In experiments on SnH3CPO3 (P21/c), the volume is 12.76 Å³/atom (293 K, diffraction). At the r2SCAN+rVV10 level, SnH3CPO3 [#14] shows a cell volume per atom of 12.3 Å³ per atom.
At the r2SCAN+rVV10 level, Ge2Sb2Se5 [P-3m1] shows a cell volume per atom of 24.9 Å³ per atom.
According to HSE06+D3, InSiTe3 [P-31m] has a cell volume per atom of 29.1 Å³ per atom.
At the r2SCAN meta-GGA level, LaGd7Mo12O48 [#8] shows a cell volume per atom of 17.5 Å³ per atom.
At the r2SCAN+rVV10 level, ZnPbSbAs [Cc] shows a cell volume per atom of 29.2 Å³ per atom.
According to r2SCAN meta-GGA, rhombohedral SmOF has a cell volume per atom of 14.2 Å³ per atom.
At the DFT-LDA level, HfNbB2 [Amm2] shows a cell volume per atom of 11.7 Å³ per atom.
At the r2SCAN+rVV10 level, ZnSiAsP [#24] shows a cell volume per atom of 20.0 Å³ per atom.